compound & symmetry & system & theory & remark & highest phonon wavenumber at q = 0 (without LO–TO splitting) [1/cm] & observed \\
\hline
CsCl-type PdIn & - & -1% biaxial strain in the (111) plane & DFT-LDA & without LO-TO splitting & 159 & - \\
MnCoPtNi & #47 & -1.5% biaxial strain in the (001) plane & MACE-MPA-0 (machine-learned potential) & without LO-TO splitting & 248 & - \\
Sb$_2$GaP$_3$ & #146 & - & DFT (r2SCAN) & without LO-TO splitting & 306 & - \\
Bi$_4$Al$_3$GaO$_{12}$ & #2 & on the lattice of Y4Al3GaO12 & DFT (PBEsol) & without LO-TO splitting & 760 & - \\
ScCN$_2$F & #63 & - & DFT-LDA & without LO-TO splitting & 2115 & - \\
Al$_5$InAs$_6$ & #162 & -3% uniaxial strain along [1-100], other dimensions held & DFT (PBEsol) & without LO-TO splitting & 328 & - \\
Li2SnO3 & Cmc21 & - & PET-MAD-S 1.6 (machine-learned potential) & without LO-TO splitting & 704 & - \\
cubic BaNbO$_3$ & - & at 15 GPa & DFT-LDA & without LO-TO splitting & 691 & - \\
AlInSi$_2$S$_6$ & #8 & -1.2% uniaxial strain along [100] & r²SCAN+D3(BJ) & without LO-TO splitting & 591 & - \\
Ti3O & R-3c & on the lattice of Zr3O & HISS & without LO-TO splitting & 276 & - \\
MoCo$_4$Al$_3$ & #123 & - & DFT (PBEsol) & without LO-TO splitting & 389 & - \\
Ba2LiAuAs2 & P-6m2 & -2% biaxial strain in the (10-10) plane & DFT (r2SCAN) & without LO-TO splitting & 365 & - \\
Ga$_2$O$_3$ & #206 & - & DFT (r2SCAN) & without LO-TO splitting & 724 & Ga2O3 (monoclinic beta, C2/m): highest zone-centre phonon = 766.7 cm⁻¹ (single crystal, 300 K, Raman scattering) \\
CuAl2-type Ta2Ni & I4/mcm & +1% biaxial strain in the (100) plane & DFT (PBEsol) & without LO-TO splitting & 331 & - \\
rock-salt GaTe & Fm-3m & - & DFT (r2SCAN) & without LO-TO splitting & 71 & GaTe (C2/m): highest zone-centre phonon = 284 cm⁻¹ (Raman scattering) \\
ScZrZnCd & #139 & - & hybrid DFT (HSE06) & without LO-TO splitting & 246 & - \\
HfPtS3Te & P3m1 & - & optB88-vdW & without LO-TO splitting & 306 & - \\
fluorite-type NiSi$_2$ & - & -2.25% biaxial strain in the (110) plane, other dimensions held & hybrid DFT (HSE06) & without LO-TO splitting & 375 & - \\
PbSn$_5$Se$_6$ & #12 & - & SevenNet-l3i5 (machine-learned potential) & without LO-TO splitting & 143 & - \\
GeSi$_2$ & #164 & - & DFT (PBEsol) & without LO-TO splitting & 487 & - \\
AlTaO$_4$ & #15 & - & DFT (r2SCAN) & doubtful; without LO-TO splitting & 836 & - \\
Hf2SiO & P63/mmc & +1% biaxial strain in the (0001) plane & DFT (r2SCAN) & without LO-TO splitting & 449 & - \\
BaAg$_2$Si$_2$ & #139 & -1% biaxial strain in the (110) plane & DFT (PBEsol) & without LO-TO splitting & 360 & - \\
Ni$_2$As & #225 & - & hybrid DFT (HSE06) & without LO-TO splitting & 263 & - \\
CsCu$_2$F$_3$ & #71 & - & DFT (PBEsol) & without LO-TO splitting & 482 & - \\
CdPbPAs & #160 & - & DFT (r2SCAN) & without LO-TO splitting & 271 & - \\
CaSn$_2$ & #164 & - & DFT (r2SCAN) & without LO-TO splitting & 162 & - \\
Mg$_2$ZnO$_3$ & #15 & - & DFT (r2SCAN) & without LO-TO splitting & 566 & - \\
Al$_2$Ga$_2$SbAs$_3$ & #25 & +1.5% biaxial strain in the (001) plane & MACE-MPA-0+D3(BJ) (machine-learned potential) & without LO-TO splitting & 342 & - \\
Zn$_4$As$_2$IBr & #82 & +0.8% biaxial strain in the (100) plane & DFT (r2SCAN) & without LO-TO splitting & 295 & - \\
CrTiWN$_3$ & #156 & - & DFT (r2SCAN) & without LO-TO splitting & 648 & - \\
In$_2$GaBSb$_2$As$_2$ & #25 & on the lattice of In2GaBSb2P2 & DFT (PBEsol) & without LO-TO splitting & 558 & - \\